Calculated properties

Formula; Symmetry; Case; Functional; Remark; Result; experiment
MoReS₃Te; Pm; -; rVV10; -; formation energy -0.47 eV/atom; -
MgC2; P42/mnm; Zr substituting for Mg, 1 in 16; TPSSh; -; "calculated widest gap near the Fermi level 2.319 eV; calculated gap between filled and empty levels 0.655 eV"; -
chalcopyrite AgAlSe2; I-42d; O substituting for Se, 1 in 16; PBEsol; -; substitution energy -2.19 eV; -
potassium scandium thallium iodide (K₂ScTlI₆); R3; -; B1WC; -; "calculated widest gap near the Fermi level 3.478 eV; calculated gap between filled and empty levels 3.478 eV"; -
yttrium ruthenium selenide (Y₄RuSe₃); Cmmm; -; PBEsol; -; density of states within about 0.4 eV of the Fermi level 0.550 states/eV per atom; -
NbMoSi₂C₄; P3m1; Sb_Si center (site 1 of 2), 1 in 8; LDA; doubtful: it includes the strain energy of another functional's geometry; substitution energy 2.81 eV; -
In7Te10; R32; Cu substituting for In (site 3 of 3), 1 in 14; HSE06; -; substitution energy 0.88 eV; -
ordered Hf₀.₅Zr₁.₅VN₃; P1̄; Va_Zr⁰ center (site 2 of 2), 24-atom cell; r2SCAN+rVV10; -; "density of states within about 0.4 eV of the Fermi level 0.267 states/eV per atom; spin polarisation near the Fermi level 29.73 %; net spin moment of the cell 7.911 μB; largest spin moment on one atom 1.737 μB"; -
Sr₂CuGaO₃S; P4/nmm; (100) surface plane, 5.8 Å film; HSE06; -; ionization energy 3.47 eV; -
CdHg5S2Se4; P1; -; r²SCAN; -; "density 7.303 g/cm³; mean distance to the nearest neighbour 2.603 Å; lattice constant a 7.461 Å; lattice constant b 7.465 Å; lattice constant c 7.472 Å; mean distance from Cd to its 4 nearest neighbours 2.612 Å"; -
UH2O4; Cmce; neutral U vacancy, 56-atom cell; HISS; -; "calculated widest gap near the Fermi level 4.697 eV; calculated gap between filled and empty levels 4.697 eV"; -
ilmenite ZnSnO₃; -; As_Sn center, 1 in 8; rVV10; -; "calculated widest gap near the Fermi level 1.276 eV; calculated gap between filled and empty levels 0.000 eV"; undoped ZnSnO3 (R-3): band gap = 3.7 eV (powder, optical absorption)
niobium molybdenum chromium nitride (Nb₂MoCrN₄); Pm; Va_N⁰ center (next to 3 Mo and 3 Nb), 32-atom cell; HSE12; -; "net spin moment of the cell 1.213 μB; largest spin moment on one atom 2.568 μB"; -
NiGa2O4; Imma; N substituting for O (next to 3 Ga and 1 Ni), 1 in 16; r2SCAN+rVV10; not the ground state; substitution energy 3.82 eV; -
barium silver indium phosphide (BaAgInP₂); C2/m; (110) surface plane, 8.1 Å film; BLYP; -; calculated smallest direct gap 1.006 eV; -
La₂YNi intermetallic; Pnma; -; HISS; -; calculated band gap 0.00 eV; -